compound, symmetry, system, functional, volume [Å³ per atom], lab value
IrWO5, "Amm2, orthorhombic", +0.8% (001) biaxial strain, PBE, 14, -
AuCoAs, "P-62m, hexagonal", at p = 2.5 GPa, PBEsol, 15, -
beta-Cu2P2O7, -, -, PBE, 12, volume = 10.91 Å³/atom (diffraction)
WIr3, "Pm-3m, cubic", -, MACE-MPA-0 (machine-learned potential), 15, WIr3 (P63/mmc): volume = 14.35 Å³/atom (diffraction)